First-principles data

Q: What does DFT (LDA) give for the (100) GeSi5 surface [Imm2, orthorhombic] (d_slab = 3.9 Å, hydrogen termination)?
A: The EA is 3.23 eV.

Q: What does DFT-r2SCAN give for WTeMoO9 [P3m1, trigonal] (remark: doubtful: it includes the strain energy of another functional's geometry)?
A: The mixing enthalpy with respect to P-3m1 W2MoO9 and P-3m1 Te2MoO9 is -24.08 meV atom⁻¹.

Task: estimate the DFT-r2SCAN result for the (001) marcasite iron ditelluride surface (film thickness 9.6 Å) (remark: doubtful: it includes the strain energy of another functional's geometry).
Answer: γ_surf 1.07 J/m2

Task: estimate the rev-vdW-DF2 result for a 2D sheet of VSe2 (vanadium(IV) selenide) [P-3m1, trigonal] (N = 4 layers) (remark: not the ground state; doubtful).
Answer: work function 5.27 eV
Experimentally, VSe2 (P-3m1) has a work function of 5 eV (film, 1 layer, 300 K, synchrotron photoemission).

Q: What does DFT-HSE06 give for ScSbSe2Te [R3m, rhombohedral]?
A: The theoretical minimum direct band gap is 0.756 eV.

Task: estimate the DFT (LDA) result for Ge3Sn3N8 [P-6, hexagonal] (remark: doubtful).
Answer: directionally averaged hole effective mass (harmonic mean) 2.901 mₑ

Task: estimate the DFT-PBEsol result for the (110) surface of GeSiO4 [I41md] (8.6 Å film).
Answer: valence band maximum below the vacuum level 8.43 eV

Q: What does DFT-PBEsol give for NbTaLi2O6 [R3, rhombohedral] (remark: doubtful: it includes the strain energy of another functional's geometry)?
A: The E_form is -2.68 eV atom⁻¹.

Task: estimate the PBE+D3 result for the (110) surface of chalcopyrite ZnGeP2 [I-42d] (5.8 Å film).
Answer: EA 5.05 eV
Experiment gives ZnGeP2 (I-42d) an electron affinity of 3.58 eV.

Q: What does HSE06@PBE give for the (001) surface of MgTa2O6 [P42/mnm] (4.6 Å film)?
A: The valence band maximum below the vacuum level is 8.71 eV.

Q: What does DFT (LDA) give for Al replacing Si in VHfSi [P4/nmm, tetragonal] (1 in every 8 substituted)?
A: The N(E) within ~0.4 eV of EF is 0.538 states/eV per atom.

Q: What does MACE-MPA-0 (machine-learned potential) give for NbPS [Immm, orthorhombic]?
A: The volume is 16.3 Å³/atom.
In the lab, NbPS (Immm) shows a volume of 16.08 Å³/atom (diffraction).

Q: What does vdW-DF-cx give for the (110) surface of rock-salt TaC [Fm-3m] (6.3 Å film)?
A: The work function is 4.12 eV.
In experiments on TaC (Fm-3m), the work function is 3.93 eV (298 K).

Task: estimate the DFT-PBEsol result for SnPb2Se3 [P-3m1, trigonal].
Answer: a-axis lattice constant 4.260 angstrom and c 10.47 angstrom

Task: estimate the DFT (LDA) result for the (11-20) surface of NaInF4 [R-3m] (7.8 Å film).
Answer: valence band maximum below the vacuum level 8.46 eV

Task: estimate the DFT-r2SCAN result for the (0001) α-quartz silicon(IV) oxide surface [P3221, trigonal] (film thickness 9.1 Å).
Answer: valence band maximum below the vacuum level 8.71 eV
When SiO2 (amorphous) is measured, the ionisation energy is 9.4 eV.

Task: estimate the PW91 result for a 2D sheet of Hf4S4TeSe3.
Answer: EA 4.99 eV

Task: estimate the PET-OMAD-S (machine-learned potential) result for TiHfSi4 [Amm2, orthorhombic].
Answer: volume 14.9 Å³/atom

Q: What does PBE+D3(BJ) give for a neutral F interstitial in Hf2SSeTe2 [P3m1] (24-atom cell)?
A: The N(E) within ~0.4 eV of EF is 0.191 states/eV per atom.

Q: What does WC give for the (010) CuCoSi2 surface [Pmc21, orthorhombic] (film thickness 5.7 Å) (remark: doubtful: it includes the strain energy of another functional's geometry)?
A: The γ_surf is 2.01 J/m2.

Task: estimate the DFT-PBEsol result for the (001) beta-TaNO surface [P21/c, monoclinic] (film thickness 5.1 Å).
Answer: EA 5.01 eV

Q: What does DFT-r2SCAN give for B substituting for C in Si3C [R-3m] (1 in 8)?
A: The N(E) within ~0.4 eV of EF is 0.099 states/eV per atom.

Task: estimate the DFT-PBEsol result for Sr2TiNbO6 [P4/mmm].
Answer: N(E) within ~0.4 eV of EF 0.208 states/eV per atom

Task: estimate the DFT-PBE result for a neutral N-site vacancy (next to 4 In and 2 Sc) in In2Sc3N5 [C2/m, monoclinic] (periodic cell with 30 atoms).
Answer: average displacement of first-nearest-neighbor atoms away from the defect site 0.019 angstrom and maximum host-atom displacement 0.119 angstrom

Q: What does DFT-PBE give for InGaAlBSb4 [Cm]?
A: The volume is 28.4 Å³/atom.

Task: estimate the DFT (LDA) result for the (11-20) GaScO3 surface [R-3, rhombohedral] (film thickness 7.8 Å).
Answer: valence band maximum below the vacuum level 6.94 eV

Task: estimate the DFT-PBEsol result for Al2Co [P-3m1, trigonal].
Answer: N(E) within ~0.2 eV of EF 0.611 states/eV per atom, mean magnitude of the group velocity on the Fermi surface 4.585 10⁵ m/s, spin polarisation in the vicinity of the Fermi level -3.29 % and largest atomic spin magnetic moment 0.450 μ_B

Q: What does DFT-PBE give for Ge3SnSi2N8 [Pm, monoclinic]?
A: The me* is 0.30 mₑ.

Task: estimate the DFT (LDA) result for the (110) Sn3Au surface [P4/mmm, tetragonal] (film thickness 6.3 Å).
Answer: theoretical E_gap 0.00 eV

Q: What does PW91 give for Pb replacing Bi in a sheet of BiSbSeTe2 (1 in every 4 substituted)?
A: The work function is 5.34 eV.

Q: What does DFT-PBE give for the (110) surface of fluorite-type CoSi2 [Fm-3m] (9.5 Å film)?
A: The N(E) within ~0.2 eV of EF is 0.583 states/eV per atom.

Q: What does PBEsol+D3(BJ) give for a 2D sheet of SnSSe [P21/m, monoclinic] (N = 3 layers)?
A: The EA is 5.18 eV.